Compound; Symmetry; System; Functional; Remark; Result; experimental value
HgB2C8As8; P-3m1; -; r2SCAN+D3(BJ); -; formation energy per atom 1.32 eV atom⁻¹; -
InAl4N2As3; R3m; -; PBEsol; -; mean atomic volume 18.5 Å^3/atom; -
V2Ru5Ir; Amm2; -; HSE06; -; theoretical band gap E_g 0.00 eV; -
HfTiAu2; P4mm; at 5 GPa; mBEEF; -; "electronic DOS in a window of about ±0.2 eV centered on the Fermi energy 0.476 states/eV per atom; mean Fermi velocity ⟨v_F⟩ 4.679 10⁵ m/s"; -
In3B2As5; I-4m2; -; PET-MAD-S 1.6 (machine-learned potential); -; formation energy per atom 0.00 eV atom⁻¹; -
V2GeN; P6_3/mmc; at the lattice parameters of Ti2GeN; WC; -; electronic DOS in a window of about ±0.2 eV centered on the Fermi energy 1.011 states/eV per atom; -
YHfIr2Al; I-4m2; -; HSE06; -; theoretical band gap E_g 0.00 eV; -
Cd2Si2P3Sb; C2; -; r2SCAN; -; CBM effective mass 0.23 m_0; -
CaCoPtO6; P312; -; PBEsol; -; "electronic DOS in a window of about ±0.2 eV centered on the Fermi energy 0.546 states/eV per atom; degree of spin polarisation around E_F -38.16 %; VRH shear modulus G 48.66 GPa; polycrystalline Young's modulus (Hill) 127.6 GPa; elastic stiffness coefficient c11 234.4 GPa; elastic stiffness coefficient c12 121.2 GPa"; -
GdSeF; P4/nmm; -; SevenNet-l3i5+D3(BJ) (machine-learned potential); -; "VRH shear modulus G 45.10 GPa; polycrystalline Young's modulus (Hill) 117.8 GPa; elastic stiffness coefficient c11 153.3 GPa; elastic stiffness coefficient c12 83.37 GPa; elastic stiffness coefficient c13 71.16 GPa; elastic stiffness coefficient c33 151.0 GPa"; -
Ta3MoGa2C2; P3m1; -; MACE-MPA-0 (machine-learned potential); -; formation energy per atom -0.45 eV atom⁻¹; -
TlPN2; Fd-3m; -; HSE06; -; "crystallographic density D_x 8.373 g cm⁻³; mean distance to the closest neighbouring atom 1.989 angstrom; a-axis lattice constant 7.476 angstrom; ⟨d_NN⟩ (Tl site, 20-fold coordination) 3.155 angstrom"; -
ordered CdS0.75Te0.25; Cmmm; -; SevenNet-0 (machine-learned potential); without LO-TO splitting; highest-frequency Γ mode without LO–TO splitting 235 1/cm; -
Y2Zr4Pt5Rh; I4/mmm; -; r2SCAN; -; mean atomic volume 19.6 Å^3/atom; -
BaSiN2; Cmce; -; PBEsol; -; mean atomic volume 14.9 Å^3/atom; volume = 15.09 Å³/atom (150 K, diffraction)
La2Hf2O7; Fd-3m; on the lattice of Lu2Hf2O7; r2SCAN; -; low-frequency dielectric constant 17.5; La2Hf2O7 (pyrochlore, Fd-3m): static permittivity = 22 (298 K, approximate, 25 nm epitaxial film on Si(001), high frequency, C-V accumulation capacitance)
WMoIrPt; Pmmm; -; PBEsol; without LO-TO splitting; highest-frequency Γ mode without LO–TO splitting 190 1/cm; -
Sn2Cd2STe2Se; Pm; -; rVV10; -; mean atomic volume 29.0 Å^3/atom; -
HfV2C2; R-3m; -; r2SCAN; -; bulk resistivity at room temperature 21.4 uOhm cm; -
CuAl2-type Ta2Ni; I4/mcm; -2% biaxial strain parallel to (100); PBEsol; -; "electronic DOS in a window of about ±0.2 eV centered on the Fermi energy 0.934 states/eV per atom; strain energy 14.05 meV atom⁻¹; average in-plane stress (σ_xx + σ_yy)/2 (tensile > 0) -7.689 GPa"; -
Nb2Mn3Si; R-3m; -; HSE06; doubtful: the cells may be in different spin or electronic states, so their differences needn't come from the stated change; "electronic DOS in a window of about ±0.2 eV centered on the Fermi energy 0.429 states/eV per atom; degree of spin polarisation around E_F 12.54 %; highest spin moment of any atom 3.753 Bohr magnetons"; -
tetragonal lead titanate; -; under uniaxial strain of +0.75% in the [110] direction; LDA; -; theoretical band gap E_g 1.68 eV; -
Pd2PtSn; P4/mmm; -4.5% biaxial strain parallel to (001), zero out-of-plane strain; HISS; -; frequency of the lowest Γ-point optical mode (negative values denote imaginary frequencies) 111.1 1/cm; -
CaGa3Al; I4mm; on the lattice of BaGa3Al; HISS; -; theoretical band gap E_g 0.00 eV; -